First-principles data

* MgSn5Te6 (C2/m): optPBE-vdW (remark: doubtful: the gap is so narrow that the bands may be inverted) electron band mass 0.22 m_e
* TiNiAl4 (I212121): HSE06 (remark: doubtful: it includes the strain energy of another functional's geometry) configurational energy (F222 ordering taken as zero) -65.19 meV per atom
* FeMn3Ni3 (R3m), ε_[0001] = -0.8%, uniaxial: MEAM (force field) average volume per atom 11.7 Å³ per atom
* MoSi2-type Zr2Pd: r2SCAN mass per unit volume 7.985 g/cm³, mean nearest-neighbor separation 2.902 angstrom, cell parameter a 3.335 angstrom, unit cell dimension c 10.80 angstrom, mean distance between the palladium site and the 12 closest atoms 3.046 angstrom [measured: a = 3.299, c = 10.88 Å (C11b); Zr2Pd (amorphous): density = 7.85 g/cm³ (melt-spun metallic glass, nominal composition)]
* Ti3Ni2In3 (P-62m): PBEsol average volume per atom 16.4 Å³ per atom
* Cd4SnO5 (I4): vdW-DF-cx electron band mass 0.68 m_e
* EuCuSF (P4/nmm), +2% uniaxial strain along [001], other dimensions held: LDA largest local magnetic moment (spin contribution) 6.744 μB
* SbAs7O12 (P1): HSE06+D3(BJ) (remark: doubtful) hole conductivity effective mass (directional harmonic mean) 1.880 m_e
* BeMg2Te3 (Cmc21): HSE06 theoretical E_gap 3.49 eV
* Cr4CoNiB4 (Pmmm), -2% (100) biaxial strain: PBEsol D(E) averaged from about 0.2 eV below to about 0.2 eV above EF 0.672 states/eV per atom, energy relative to the unstrained structure 10.45 meV per atom, average in-plane stress (tensile positive) -9.817 GPa
* V4SSe6Te (Cm), using the Mo4SSe6Te cell parameters: r2SCAN+D3(BJ) net spin moment 0.33 μB/atom
* Ga4SnSb2Te (Fmm2), +0.8% biaxial strain in the (001) plane: PBEsol energy relative to the unstrained structure 0.857 meV per atom, average in-plane stress (tensile positive) 0.585 GPa
* rutile VO2 (P42/mnm), +2.4% shear deformation between [110] and [001]: SevenNet-0 (machine-learned potential) energy relative to the unstrained structure 1.351 meV per atom, shear stress component 0.328 GPa
* LiNbOsSn (F-43m): r2SCAN electron band mass 0.38 m_e
* BaAu3Ni2 (P6/mmm): r2SCAN+rVV10 (remark: doubtful: the cells may be in different spin or electronic states, so their differences needn't come from the stated change) D(E) averaged from about 0.2 eV below to about 0.2 eV above EF 0.558 states/eV per atom
* Au2SiO3 (P21/m): GW (G₀W₀@HSE06) theoretical Eg^dir 2.966 eV
* NpFe2Si2 (I4/mmm), +3% (001) biaxial strain: MACE-MPA-0 (machine-learned potential) lowest q = 0 optical phonon frequency ν_opt (minus sign if imaginary) 70.57 cm⁻¹
* FeIrMnGa (F-43m): HSE06 D(E) averaged from about 0.2 eV below to about 0.2 eV above EF 0.482 states/eV per atom, spin polarization near the Fermi level -43.60 %, largest local magnetic moment (spin contribution) 4.136 μB
* ScO3 (Cmcm): PBEsol average volume per atom 9.7 Å³ per atom
* Zr4NiPd3Bi4 (Fmm2): PBEsol+DMFT theoretical E_gap 0.00 eV
* Hf3ScP2 (P-4m2), using the Hf3ScAs2 cell parameters: PBEsol D(E) averaged from about 0.2 eV below to about 0.2 eV above EF 0.674 states/eV per atom
* Ga3AlPAs3 (P3m1): PBEsol Voigt–Reuss–Hill shear modulus 43.24 GPa, polycrystalline Young's modulus (Hill) 108.4 GPa, stiffness matrix element C11 136.7 GPa, stiffness matrix element C12 47.66 GPa, stiffness matrix element C13 32.57 GPa
* CrTl (Fd-3m): PBEsol net spin moment 0.00 μB/atom
* VPd3 (Pm-3m), +1% (001) biaxial strain: MEAM (force field) average volume per atom 14.6 Å³ per atom [measured: unstrained VPd3 (I4/mmm): volume = 14.34 Å³/atom (diffraction)]